DFT results

Calculations on CdIr2Te4 (Fd-3m) with r2SCAN+rVV10 yield a volume of 26.5 A^3/atom.
Calculations on Pd3ZnIn2 (P-3m1) with DFT-r2SCAN yield a volume of 16.4 A^3/atom.
Calculations on Ni2In-type BaH2 with r2SCAN+rVV10 yield a volume of 16.7 A^3/atom. As measured, BaH2 (Pnma) has a volume of 18.54 Å³/atom (diffraction).
With r2SCAN+rVV10, we obtain for Tl2MoO4 (Pna21) a volume of 18.9 A^3/atom. In the lab, Tl2MoO4 (P-3m1) shows a volume of 19.68 Å³/atom (350 K, diffraction).